First-principles data

ordered Sb₂S₀.₅Se₂.₅, S_{Se}⁰ center (site 1 of 3) in a sheet, 20-atom supercell by DFT-HSE06 → ionization potential (IP) 5.68 eV
quartz (SiO₂) (No. 154), (0001) slab, 10.9-Å-thick slab by DFT-PBEsol → electron affinity (EA) 4.62 eV; vs expt.: SiO2 (amorphous): electron affinity 0.9 eV (300 K, approximate)
monoclinic GeSiN₂O (No. 8), Krᵢ⁰ center, biaxially strained by -2.25% in the (100) plane (ordered-cell indices), supercell of 30 atoms by DFT-PBEsol → largest atomic shift in the host crystal 0.363 Å
Co2Si-type Ni₂Ge by DFT (LDA) (remark: doubtful: it includes the strain energy of another functional's geometry) → enthalpy of formation -0.31 eV per atom; vs expt.: formation enthalpy -26.3 kcal/mol, or -0.38 eV/atom (298 K)
ZnBi2Te4 (R-3m), sheet, 1 layer by DFT-HSE06 → ionization potential (IP) 5.27 eV
dhcp Al, (0001) slab, 11.8-Å-thick slab by SCAN → DOS within ~0.2 eV of EF 0.462 states/eV per atom
rhombohedral Hf₂Ta₂VC₅ (No. 160), N_{C} center (site 4 of 5), dopant: N, 6.67% by DFT-r2SCAN → DOS within ~0.4 eV of EF 0.289 states/eV per atom
trigonal Hf₂TiCN₂ (No. 156), (11-20) slab, 6.3-Å-thick slab by DFT-PBEsol → calculated energy band gap 0.00 eV
trigonal VS₂ (No. 164) by PBE+D3(BJ) → a 3.146 Å, lattice parameter c 5.605 Å, ρ 3.978 g/cm³, average nearest-neighbor distance 2.337 Å, average spacing between adjacent layers 5.605 Å; vs expt.: a = 3.22 Å
rhombohedral Mg₂AsI (No. 160), (11-20) slab, 4.4-Å-thick slab by DFT-PBE → calculated energy band gap 1.90 eV
NbMoCN (P3m1), B substituting for C, 1 in 9 by DFT-PBE → energy of substitution 0.12 eV
Zr2AlC MAX phase (P63/mmc), neutral Al-on-Zr antisite, 32-atom cell by DFT-PBEsol → mean radial displacement of the defect's first coordination shell (positive outward) 0.002 Å, largest atomic shift in the host crystal 0.136 Å
VMn (Pm-3m), (110) surface, 6.1 Å film by DFT-PBE (remark: doubtful) → surface energy σ 3.18 J m-2
tetragonal Nb₂W₂Mo (No. 139) by DFT-r2SCAN → a 3.207 Å, lattice parameter c 16.14 Å
trigonal Mo₂S₂SeTe (No. 156) by r2SCAN+D3(BJ) → a 3.289 Å, lattice parameter c 12.96 Å
CoNiAl2 (P21), (100) surface, 4.6 Å film by optB88-vdW → work function 4.53 eV
trigonal Mg₃STe₂ (No. 156), (11-20) slab, 4.4-Å-thick slab by PBE+D4 → electron affinity (EA) 3.26 eV
tetragonal In₂PN (No. 115) by PBE+D3(BJ) (remark: doubtful: it includes the strain energy of another functional's geometry) → energy of mixing ΔE_mix (reference states: InP and InN, both in space group F-43m) 140.1 meV per atom
rhombohedral InGaScAlO₆ (No. 146) by DFT-PBE → calculated energy band gap 2.98 eV
chalcopyrite AgGaS2 (I-42d), (110) surface, 6.1 Å film by MACE-MPA-0 (machine-learned potential) → surface energy σ 0.38 J m-2
FeSi-type RuSi (No. 198) by DFT-r2SCAN → enthalpy of formation -0.66 eV per atom; vs expt.: RuSi (phase not stated): formation enthalpy -84.098 kJ/mol
In2PBr (Pmn21), (100) surface, 8.3 Å film by HSE06@PBE → ionization potential (IP) 5.22 eV
Al₃In₂GaSe₆, two-dimensional structure by MACE-MPA-0+D3(BJ) (machine-learned potential) (remark: doubtful: the cell and its end members may not have kept one structure) → ΔE_mix vs. isostructural 2D In₅GaSe₆ and 2D Al₅GaSe₆ -5.054 meV per atom
MgGeP2 (I-42d), Al substituting for Ge, 1 in 8 by BLYP (remark: doubtful: it includes the strain energy of another functional's geometry) → energy of substitution -0.65 eV
monoclinic CoAl₆ (No. 12), (100) slab, 8.6-Å-thick slab by DFT-r2SCAN (remark: doubtful: it includes the strain energy of another functional's geometry) → surface energy σ 0.99 J m-2
TiSi (Cmmm), (010) surface, 10.3 Å film by LDA (VWN) (remark: doubtful: it includes the strain energy of another functional's geometry) → surface energy σ 1.55 J m-2
InGaSe2 (Cm), sheet, 3 layers by HSE06@PBE → calculated minimum direct band gap 1.573 eV
monoclinic Hf₂PbSi₃N₈ (No. 6) by DFT-PBE → electron band mass 0.39 m0
monoclinic Mg₂Zn₂SSeTe₂ (No. 6) by GLLB-SC (remark: doubtful) → reciprocal of the direction-averaged inverse hole effective mass 0.519 m0
WCo2Ni2Si7 (R3m) by PET-OMat-S (machine-learned potential) → Hill-averaged shear modulus GH 63.58 GPa, E_Hill 168.2 GPa, elastic stiffness constant C11 243.3 GPa, elastic stiffness constant C12 113.3 GPa, elastic stiffness constant C13 114.1 GPa, elastic stiffness constant C33 255.7 GPa
trigonal TiMoS₂Se₂ (No. 156), Se_{Mo}⁰ center, 24 atoms per supercell, pure elements as reference by rVV10 → E_form 4.79 eV
wurtzite ZnO, N_{O} center, dopant: N, 5.56% by DFT (LDA) → largest local magnetic moment (spin contribution) 0.357 μ_B